crystal & symmetry & case & theory & remark & calculated VBM–CBM gap [eV] & experimental value \\
\hline
In2BSbAs2 & Imm2 & -1% strain applied along the [100] axis & HSE06 hybrid DFT & - & 0.00 & - \\
C2Br3N & P21/c & under 1.5 GPa pressure & r2SCAN+D3(BJ) & - & 3.02 & - \\
BaSe & P63/mmc & - & HSE06 hybrid DFT & - & 2.52 & BaSe (Fm-3m): band gap 3.7 eV \\
AgAlSe2O8 & C2/m & - & r2SCAN meta-GGA & - & 2.20 & - \\
Ga2In2BAs5 & Cm & +2% strain applied along the [100] axis & M05 & - & 1.42 & - \\
Cr2YGe2 & I4/mmm & - & PBEsol+DMFT & - & 0.00 & - \\
NiGdSi & I41md & - & HISS & - & 0.00 & - \\
Zr7HfB4N4 & Cm & - & TPSS & - & 0.00 & - \\
Pd5SrGe2 & Immm & under 3 GPa pressure & r2SCAN meta-GGA & - & 0.00 & - \\
Ni4Zr4Si3Ge & Pm & - & TM & - & 0.00 & - \\
FeMnNbSc & P42/mmc & (001) in-plane biaxial strain of +1.5% & MS-PBEl & doubtful: the cell isn't fully relaxed & 0.00 & - \\
C14H24Si2 & C2/m & under 2 GPa pressure & HISS & - & 5.86 & - \\
IrRuZnGa & F-43m & -2% biaxial strain in the (110) plane & DFT (PBEsol) & - & 0.00 & - \\
rock-salt InP & Fm-3m & -0.5% biaxial strain in the (001) plane & r2SCAN meta-GGA & - & 0.00 & InP (F-43m): band gap 1.3 eV (p-type) \\
NaSrZrBiO6 & F-43m & - & HSE06 hybrid DFT & - & 3.22 & - \\
Ti2SiAsTe2 & P-4m2 & - & BEEF-vdW & - & 0.00 & - \\
Pt2FeNi2Si2 & C2/m & spins parallel & HISS & - & 0.00 & - \\
A15 IrCr3 & - & (001) in-plane biaxial strain of +3% & DFT-LDA & - & 0.00 & unstrained IrCr3 (Pm-3n): band gap 0 eV (a metal, no gap) \\
Al8Fe4Ti & I4/mmm & under 5 GPa pressure & MVS & doubtful & 0.00 & - \\
AgBi3S5 & C2/m & - & r2SCANh & - & 1.17 & band gap 0.6 eV (polycrystal, 295 K, diffuse reflectance absorption edge) \\
MnRhSe4 & C2/m & - & SOGGA & - & 0.00 & - \\
2H-WSSe & P63mc & - & rev-vdW-DF2 & - & 0.00 & WSSe (P3m1): optical gap 1.9 eV (film, 1 layer, 0 K, photoluminescence) \\
C20H20F6O4PS12 & P-1 & under 1.5 GPa pressure & optB86b-vdW & - & 0.00 & - \\
vacancy-ordered double perovskite Rb2TeCl6 & - & - & HSE06@PBE & - & 3.28 & optical gap 2.38 eV (300 K, diffuse reflectance) \\